ordered GaAs<sub>0.5</sub>Sb<sub>0.5</sub> in Pmc2<sub>1</sub> was studied in MACE-MPA-0+D3(BJ) (machine-learned potential), where its modulus of rigidity (Hill average) equals 30.66 GPa, its Young's modulus E in the Hill approximation equals 78.76 GPa, its ν<sub>H</sub> equals 0.284, its H<sub>V</sub> (empirical estimate) equals 4.630 GPa, its longitudinal sound velocity v<sub>l</sub> (polycrystalline) equals 4.329 km s⁻¹ and its polycrystalline transverse sound velocity equals 2.376 km s⁻¹.

TiSiO<sub>4</sub> in Cmmm was studied in MACE-MPA-0 (machine-learned potential), where its modulus of rigidity (Hill average) equals 153.7 GPa and its Young's modulus E in the Hill approximation equals 382.3 GPa.

Sn<sub>8</sub>AuPd in C222 was studied in SevenNet-0 (machine-learned potential), where its modulus of rigidity (Hill average) equals 7.83 GPa and its Young's modulus E in the Hill approximation equals 22.32 GPa.

Within PBE, ordered Si<sub>0.125</sub>Ge<sub>0.875</sub> in P-43m (remark: doubtful) is found to have a modulus of rigidity (Hill average) of 43.78 GPa, a Young's modulus E in the Hill approximation of 105.7 GPa, a ν<sub>H</sub> of 0.207, a H<sub>V</sub> (empirical estimate) of 6.611 GPa, a longitudinal sound velocity v<sub>l</sub> (polycrystalline) of 5.013 km s⁻¹ and a polycrystalline transverse sound velocity of 3.048 km s⁻¹.

Within PET-OMAD-S (machine-learned potential), BiSb<sub>3</sub>S<sub>2</sub>Te<sub>4</sub> in Cm is found to have a modulus of rigidity (Hill average) of 15.36 GPa, a Young's modulus E in the Hill approximation of 38.55 GPa, a ν<sub>H</sub> of 0.255, a longitudinal sound velocity v<sub>l</sub> (polycrystalline) of 2.686 km s⁻¹, a polycrystalline transverse sound velocity of 1.541 km s⁻¹ and a Debye temperature from elastic constants of 165.0 K.

Within SevenNet-l3i5 (machine-learned potential), KCsS<sub>3</sub> in Cmc2<sub>1</sub> is found to have a modulus of rigidity (Hill average) of 5.42 GPa, a Young's modulus E in the Hill approximation of 14.02 GPa, a highest Γ-point phonon frequency of the simulation cell of 422.8 cm⁻¹, a ν<sub>H</sub> of 0.293, a longitudinal sound velocity v<sub>l</sub> (polycrystalline) of 2.601 km s⁻¹ and a polycrystalline transverse sound velocity of 1.407 km s⁻¹.

InTi<sub>2</sub>N<sub>3</sub> in P-3m1 was studied in SevenNet-0 (machine-learned potential), where its modulus of rigidity (Hill average) equals 89.20 GPa, its Young's modulus E in the Hill approximation equals 240.0 GPa, its single-crystal elastic constant C11 equals 370.9 GPa, its single-crystal elastic constant C12 equals 173.1 GPa, its single-crystal elastic constant C13 equals 218.4 GPa and its single-crystal elastic constant C33 equals 371.9 GPa.

CrV<sub>5</sub>Si<sub>2</sub> in P-4m2 was studied in SevenNet-0 (machine-learned potential), where its modulus of rigidity (Hill average) equals 56.57 GPa, its Young's modulus E in the Hill approximation equals 155.0 GPa, its highest Γ-point phonon frequency of the simulation cell equals 289.6 cm⁻¹, its E<sub>mix</sub> (ref. V<sub>3</sub>Si and Cr<sub>3</sub>Si, both Pm-3n) equals -19.60 meV/atom, its ν<sub>H</sub> equals 0.370 and its longitudinal sound velocity v<sub>l</sub> (polycrystalline) equals 6.816 km s⁻¹.

Within PBE, ordered In<sub>0.5</sub>Ga<sub>0.25</sub>Al<sub>0.25</sub>As<sub>0.25</sub>P<sub>0.75</sub> in Pmm2 is found to have a modulus of rigidity (Hill average) of 36.90 GPa, a Young's modulus E in the Hill approximation of 93.15 GPa, an E<sub>mix</sub> (ref. In<sub>2</sub>GaAlAs<sub>4</sub> and In<sub>2</sub>GaAlP<sub>4</sub>, both Pmm2) of 9.354 meV/atom, a ν<sub>H</sub> of 0.262, a H<sub>V</sub> (empirical estimate) of 5.573 GPa and a longitudinal sound velocity v<sub>l</sub> (polycrystalline) of 5.195 km s⁻¹.

Pt in Fm-3m was studied in SevenNet-l3i5 (machine-learned potential), where its modulus of rigidity (Hill average) equals 56.77 GPa, its Young's modulus E in the Hill approximation equals 158.2 GPa, its single-crystal elastic constant C11 equals 295.2 GPa, its single-crystal elastic constant C12 equals 224.1 GPa, its single-crystal elastic constant C44 equals 77.67 GPa and its ν<sub>H</sub> equals 0.394. Experiment gives it a shear modulus of 61 GPa (fcc, commercial purity), a Young's modulus of 168 GPa (293 K), a C11 of 347 GPa (cubic, single crystal, 298 K), a C12 of 251 GPa (fcc), a C44 of 76 GPa (fcc) and a Poisson's ratio of 0.38 (polycrystal, 295 K).

Within SevenNet-0 (machine-learned potential), Sn<sub>2</sub>CoCdO<sub>6</sub> in R3 is found to have a modulus of rigidity (Hill average) of 39.31 GPa, a Young's modulus E in the Hill approximation of 107.7 GPa, a highest Γ-point phonon frequency of the simulation cell of 588.1 cm⁻¹, an E<sub>mix</sub> (ref. CoSnO<sub>3</sub> and CdSnO<sub>3</sub>, both R-3) of 14.19 meV/atom, a ν<sub>H</sub> of 0.370 and a longitudinal sound velocity v<sub>l</sub> (polycrystalline) of 5.360 km s⁻¹.

spinel In<sub>2</sub>MgO<sub>4</sub> in Fd-3m was studied in SevenNet-0 (machine-learned potential), where its modulus of rigidity (Hill average) equals 49.52 GPa, its Young's modulus E in the Hill approximation equals 131.5 GPa, its single-crystal elastic constant C11 equals 177.5 GPa, its single-crystal elastic constant C12 equals 102.2 GPa, its single-crystal elastic constant C44 equals 59.51 GPa and its ν<sub>H</sub> equals 0.328.

Within PET-MAD-S 1.6+D3(BJ) (machine-learned potential), Bi2Sb2Se3Te2S in Pm is found to have a modulus of rigidity (Hill average) of 19.97 GPa, a Young's modulus E in the Hill approximation of 50.38 GPa, a highest Γ-point phonon frequency of the simulation cell of 191.0 cm⁻¹, an E<sub>mix</sub> (ref. Bi<sub>2</sub>Sb<sub>2</sub>Se<sub>3</sub>Te<sub>3</sub> and Bi<sub>2</sub>Sb<sub>2</sub>Se<sub>3</sub>S<sub>3</sub>, both Pm) of -12.30 meV/atom and a ν<sub>H</sub> of 0.262.

Within PBE, ordered Ta<sub>0.5</sub>Nb<sub>0.5</sub>Te<sub>4</sub> in P422 is found to have a modulus of rigidity (Hill average) of 20.21 GPa, a Young's modulus E in the Hill approximation of 50.29 GPa, a highest Γ-point phonon frequency of the simulation cell of 211.4 cm⁻¹, an E<sub>mix</sub> (ref. NbTe<sub>4</sub> and TaTe<sub>4</sub>, both P4/mcc) of -0.848 meV/atom, a ν<sub>H</sub> of 0.244 and a longitudinal sound velocity v<sub>l</sub> (polycrystalline) of 2.907 km s⁻¹.

ordered Ta<sub>0.5</sub>Nb<sub>0.5</sub>MoIr<sub>2</sub>Si<sub>2</sub> in Pm was studied in SevenNet-l3i5 (machine-learned potential), where its modulus of rigidity (Hill average) equals 61.00 GPa, its Young's modulus E in the Hill approximation equals 167.8 GPa, its highest Γ-point phonon frequency of the simulation cell equals 422.9 cm⁻¹, its E<sub>mix</sub> (ref. TaMoIr<sub>2</sub>Si<sub>2</sub> and NbMoIr<sub>2</sub>Si<sub>2</sub>, both Pmc21) equals -0.375 meV/atom, its ν<sub>H</sub> equals 0.376 and its longitudinal sound velocity v<sub>l</sub> (polycrystalline) equals 4.929 km s⁻¹.

Within SevenNet-0+D3(BJ) (machine-learned potential), MgCdGe2O6 in R3 is found to have a modulus of rigidity (Hill average) of 67.32 GPa, a Young's modulus E in the Hill approximation of 177.4 GPa, a single-crystal elastic constant C11 of 310.2 GPa, a single-crystal elastic constant C12 of 140.9 GPa, a single-crystal elastic constant C13 of 89.44 GPa and a single-crystal elastic constant C33 of 230.3 GPa.